First-principles data

Q: What does PBEsol give for HAlO2 (No. 205) ([001] axis strained uniaxially by +2.4%)?
A: The theoretical band gap is 5.20 eV.

Q: What does HSE06@PBE give for Al2TaNbO8 (No. 30)?
A: The theoretical band gap is 4.98 eV.

Task: estimate the HSEsol result for bismuth arsenide (BiAs) (No. 194).
Answer: theoretical band gap 0.00 eV

Measurements on unstrained AuCu3 (Pm-3m) find a band gap of 0 eV (a metal, no gap).
Q: What does PBEsol give for auricupride (AuCu3) (at the lattice parameters of PdCu3)?
A: The theoretical band gap is 0.00 eV.

In the lab, OsSb2 (Pnnm) shows a band gap of 0.2 eV.
Q: What does PBEsol give for marcasite-type osmium diantimonide?
A: The theoretical band gap is 0.31 eV.

Measurements on unstrained K2SiF6 (Fm-3m) find an optical gap of 9.6 eV (powder, 7.3 K, exciton peak in synchrotron VUV luminescence excitation spectrum).
Task: estimate the HSE06@PBE result for potassium fluorosilicate (K2SiF6) (No. 225) (under biaxial strain of +1% in the (111) plane, other dimensions fixed).
Answer: theoretical band gap 10.33 eV

Q: What does WC give for aluminum tantalate (AlTaO4) (No. 65)?
A: The theoretical band gap is 1.77 eV.

Q: What does rev-vdW-DF2 give for SnGe3Se3Te (No. 6)?
A: The theoretical band gap is 0.50 eV.

When unstrained WO3 (P21/c) is measured, the band gap is 2.7 eV (indirect).
Q: What does PBEsol give for cubic tungsten(VI) oxide ([001] axis strained uniaxially by -2%)?
A: The theoretical band gap is 0.51 eV.

Q: What does PBE give for GeSi2N4 (Pm) (+4.5% shear strain between [010] and [100])?
A: The theoretical band gap is 3.49 eV.

Measurements on unstrained BiOI (P4/nmm) find a band gap of 1.89 eV.
Task: estimate the HSE06@PBE result for tetragonal BiOI (P4/nmm) (+0.8% biaxial strain in the (001) plane).
Answer: theoretical band gap 2.27 eV

Q: What does PBE give for L12 NbCo3 (under biaxial strain of -3% in the (001) plane, other dimensions fixed)?
A: The theoretical band gap is 0.00 eV.

Q: What does PBE give for La2LuYO6 (No. 6)?
A: The theoretical band gap is 4.04 eV.

Q: What does PBE give for ordered Ge0.75Si0.25O2 (No. 10)?
A: The theoretical band gap is 1.77 eV.

Q: What does GLLB-SC give for NaSbF6 (Fm-3m)?
A: The theoretical band gap is 9.40 eV.

Q: What does r2SCAN give for YCd4PO4 (No. 123) (under biaxial strain of +0.8% in the (001) plane)?
A: The theoretical band gap is 0.43 eV.

When unstrained AlN (zinc blende, F-43m) is measured, the band gap is 5.34 eV (indirect).
Task: estimate the r2SCAN result for aluminum nitride (AlN) (No. 216) ([001] axis strained uniaxially by +2%).
Answer: theoretical band gap 3.85 eV

Task: estimate the PBEsol result for BaSrZr2O6 (No. 123).
Answer: theoretical band gap 3.16 eV

Q: What does revPBE give for RuIr (No. 123)?
A: The theoretical band gap is 0.00 eV.

Measurements on YSe (Fm-3m) at ambient pressure find a band gap of 0 eV (a metal, no gap).
Task: estimate the PBEsol result for rock-salt YSe (Fm-3m) (at 0.5 GPa).
Answer: theoretical band gap 0.00 eV

Q: What does HSE06 give for W2MoSi6 (No. 21) ([100] axis strained uniaxially by +3%)?
A: The theoretical band gap is 0.34 eV.

As measured, Cu2O (Pn-3m) has a band gap of 2.17 eV (0 K, direct).
Task: estimate the GW (G0W0 from PBEsol) result for copper(I) oxide (Cu2O) (No. 224).
Answer: theoretical band gap 1.33 eV

Experiment gives Ba2BiTaO6 (R-3) a band gap of 3.2 eV (film, 40 nm, optical absorption).
Task: estimate the HSE06@PBE result for cubic double perovskite Ba2BiTaO6 ([111] axis strained uniaxially by +3%).
Answer: theoretical band gap 3.53 eV

Q: What does r2SCAN give for Ca2TaSnO6 (P4/mmm)?
A: The theoretical band gap is 0.00 eV.

When Mg0.5Zn0.5O (alloy) is measured, the band gap is 4.5 eV (film).
Q: What does GW (G0W0 from PBE) give for MgZnO2 (P3m1)?
A: The theoretical band gap is 3.56 eV.

Task: estimate the GW (G0W0 from PBE) result for fluorite-type strontium fluoride (at 4 gigapascals).
Answer: theoretical band gap 10.22 eV

In experiments on unstrained TiO2 (rutile, P42/mnm), the band gap is 3.0 eV (direct).
Task: estimate the HSE06 result for rutile titanium dioxide (No. 136) (under biaxial strain of -1% in the (001) plane).
Answer: theoretical band gap 3.41 eV

Task: estimate the HSEsol result for titanium orthosilicate (TiSiO4) (No. 3).
Answer: theoretical band gap 5.49 eV

Q: What does rVV10 give for Ge2SbInTe5 (P3m1) (+2.4% biaxial strain in the (0001) plane, other dimensions held)?
A: The theoretical band gap is 0.00 eV.

Q: What does HSE06 give for Sc2InN3 (No. 164) (+2% axial strain along [0001] at fixed cross-section)?
A: The theoretical band gap is 2.05 eV.

Q: What does HSE06@PBE give for SnPbHf2O6 (Amm2) (-1% biaxial strain in the (010) plane)?
A: The theoretical band gap is 3.25 eV.

Q: What does revPBE+D3(BJ) give for Cd4InGaO6 (P2/m)?
A: The theoretical band gap is 0.00 eV.